Q: What does HSEsol give for CaHgNi4 in F-43m (remark: doubtful: the run may have ended in a false, metastable or unconverged electronic or spin state)?
A: The spin polarisation near the Fermi level is -65.00 % and the largest atomic spin magnetic moment is 0.564 μ_B.

Q: What does LAK give for rhombohedral WCu5 in R32?
A: The spin polarisation near the Fermi level is 27.50 % and the largest atomic spin magnetic moment is 1.215 μ_B.

Task: estimate the PBEsol result for Ba2V2Se2OF2 in I4/mmm (+1.5% uniaxial strain along [100]) (remark: not the ground state).
Answer: spin polarisation near the Fermi level 20.70 %

Q: What does MS-PBEl give for hexagonal VFeSb in P6_3/mmc (under uniaxial strain of -3% in the [1-100] direction) (remark: doubtful)?
A: The spin polarisation near the Fermi level is 16.95 % and the largest atomic spin magnetic moment is 1.097 μ_B.

Task: estimate the r²SCAN result for monoclinic NiAg3 in C2/m (remark: doubtful).
Answer: spin polarisation near the Fermi level -47.41 %

Task: estimate the r²SCAN result for monoclinic MnWPt10 in C2/m (remark: not the ground state).
Answer: spin polarisation near the Fermi level 0.63 %, maximum zone-centre vibrational frequency of the computational cell 219.7 cm⁻¹ and largest atomic spin magnetic moment 4.223 μ_B

Q: What does r²SCAN give for cubic SrNiO3 in Pm-3m (remark: doubtful)?
A: The spin polarisation near the Fermi level is -40.59 %.

Task: estimate the LDA result for tetragonal InMnSn in P4/nmm (remark: doubtful).
Answer: spin polarisation near the Fermi level -33.96 %

Q: What does BEEF-vdW give for TiNb2CN2 in P3m1?
A: The spin polarisation near the Fermi level is 22.14 % and the largest atomic spin magnetic moment is 0.425 μ_B.

Task: estimate the HSE06 result for MnCrB2 in Amm2 (on the lattice of WCrB2) (remark: doubtful: the cells may be in different spin or electronic states, so their differences needn't come from the stated change).
Answer: spin polarisation near the Fermi level 47.65 %

Task: estimate the PBEsol result for cubic LiBa2TiO6 in Fm-3m (using the LiBa2RuO6 cell parameters).
Answer: spin polarisation near the Fermi level -98.52 %

Q: What does MS-PBEl give for cubic Mn2CoSn in F-43m (biaxial ε_∥ = +1%, (111) plane) (remark: doubtful: the run may have ended in a false, metastable or unconverged electronic or spin state)?
A: The spin polarisation near the Fermi level is -36.90 % and the largest atomic spin magnetic moment is 3.732 μ_B.

Task: estimate the mTASK result for tetragonal MnCuZn6 in P4/mmm (biaxial ε_∥ = +2%, (001) plane) (remark: doubtful).
Answer: spin polarisation near the Fermi level -19.42 %

Task: estimate the mBEEF result for cubic MnPdNi4 in F-43m (remark: doubtful).
Answer: spin polarisation near the Fermi level -63.65 %

Q: What does r²SCAN give for CoGe2 in P-62m (remark: doubtful)?
A: The spin polarisation near the Fermi level is -44.34 %.

Q: What does r²SCAN give for rhombohedral WNi4 in R-3m?
A: The spin polarisation near the Fermi level is -56.55 % and the largest atomic spin magnetic moment is 0.796 μ_B.

Q: What does WC give for cubic CoNi7 in Fm-3m?
A: The spin polarisation near the Fermi level is -80.38 % and the largest atomic spin magnetic moment is 1.714 μ_B.

Task: estimate the HSE06 result for B19 TiAu martensite.
Answer: spin polarisation near the Fermi level -18.80 % and largest atomic spin magnetic moment 1.112 μ_B
Experimentally, it has an ordered moment of 0.15 μB (orthorhombic Pmma, for Ti, neutron diffraction).

Q: What does PBEsol give for tetragonal FePdPt2 in P4/mmm (+1.5% [110] uniaxial strain, lateral dimensions fixed) (remark: doubtful)?
A: The spin polarisation near the Fermi level is -43.70 %.

Task: estimate the PBEsol result for rhombohedral CoGaF6 in R-3.
Answer: spin polarisation near the Fermi level -100 %, arithmetic mean of the Voigt and Reuss shear moduli 39.38 GPa, polycrystalline Young's modulus (Hill) 85.75 GPa, elastic stiffness coefficient c11 74.79 GPa, elastic stiffness coefficient c12 -15.48 GPa and elastic stiffness coefficient c13 30.51 GPa

Q: What does BEEF-vdW give for rhombohedral MoNi4 in R-3m?
A: The spin polarisation near the Fermi level is -56.50 % and the largest atomic spin magnetic moment is 0.608 μ_B.

Q: What does PBEsol give for cubic CeAu2Cd in Fm-3m?
A: The spin polarisation near the Fermi level is 42.40 %.

Q: What does r2SCAN+D3(BJ)-ATM give for rhombohedral CaCuF6 in R-3 (biaxial ε_∥ = +0.8%, (0001) plane)?
A: The spin polarisation near the Fermi level is 100 %, the largest atomic spin magnetic moment is 0.656 μ_B, the strain energy is 0.319 meV atom⁻¹ and the average in-plane stress (σ_xx + σ_yy)/2 (tensile > 0) is 0.327 GPa.

Task: estimate the r²SCAN result for hexagonal Ta2Ti3N5 in P-6m2 (using the Ta2W3N5 cell parameters).
Answer: spin polarisation near the Fermi level -72.22 % and largest atomic spin magnetic moment 0.602 μ_B